First-principles data

According to GGA-PBEsol, cubic potassium tantalate (relaxed from Pm-3m) has an atomic volume of 12.7 A^3/atom. In experiments on KTaO3 (Pm-3m), the volume is 12.69 Å³/atom (298 K, diffraction).